Simulation summary

| formula | space group | method | remark | result | experiment |
|---|---|---|---|---|---|
| Bi3FeMo2O12 | C2/c | r2SCAN meta-GGA | in its own antiferromagnetic order | magnetic moment 0.00 Bohr magnetons per atom | - |
| rhombohedral tetraboron carbide | - | DFT (PBEsol) | - | compressional wave velocity vp 13.6 km/s; transverse sound velocity 8.29 km/s; Debye temperature (ΘD) 1397 K | longitudinal speed of sound 14.07 km/s (ceramic, ultrasonic), transverse speed of sound 8.9 km/s (polycrystal, ultrasonic), Debye temperature 1480 K (polycrystal, from elastic constants, ultrasonic pulse-echo overlap) |